Calculated properties

Within r²SCAN, a sheet of WSe2 (+6% uniaxial strain in its plane, at right angles to a shortest lattice vector) is found to have a calculated band gap of 0.00 eV.
Li2MgPb (P63/mmc) (+2.4% biaxial strain in the (10-10) plane) was studied in HSE, where its calculated band gap equals 0.00 eV.
Within LDA, Se3Sn4Te (Pm, No. 6) (on the lattice of Ge4Se3Te) is found to have a calculated band gap of 0.00 eV.
In the lab, unstrained GaSe (P63/mmc) shows a band gap of 2.0 eV. beta-gallium(II) selenide (+2% biaxial strain in the (0001) plane) was studied in GW (G₀W₀@PBE), where its calculated band gap equals 1.22 eV.
Fe2TiV (P4/mmm, No. 123) (+3.6% uniaxial strain along [001]) was studied in GGA-PBE, where its calculated band gap equals 0.00 eV.
thortveitite-type magnesium pyroarsenate (+1.5% biaxial strain in the (010) plane) was studied in PBE0@PBE, where its calculated band gap equals 5.75 eV.
BaAl2HfO6 (I-42m) was studied in PBE0@PBE, where its calculated band gap equals 5.81 eV.
Be3Mg3S8Zn2 (C2/m, No. 12) (at 8 GPa) was studied in GLLB-SC, where its calculated band gap equals 2.09 eV.
Within r2SCANh, InScO3 (P63/mmc) (on the lattice of InAlO3) is found to have a calculated band gap of 4.68 eV.
When BiCuP2Se6 (P-31c) is measured, the band gap is 1.2 eV (powder, 295 K, diffuse reflectance). BiCuP2Se6 (P-31c, No. 163) was studied in PBE+D3(BJ), where its calculated band gap equals 0.56 eV.
HfO8Si3 (R3m, No. 160) was studied in GGA-PBEsol, where its calculated band gap equals 4.64 eV.
Within revTPSS, NiPdSn2 (P-3m1, No. 164) is found to have a calculated band gap of 0.00 eV.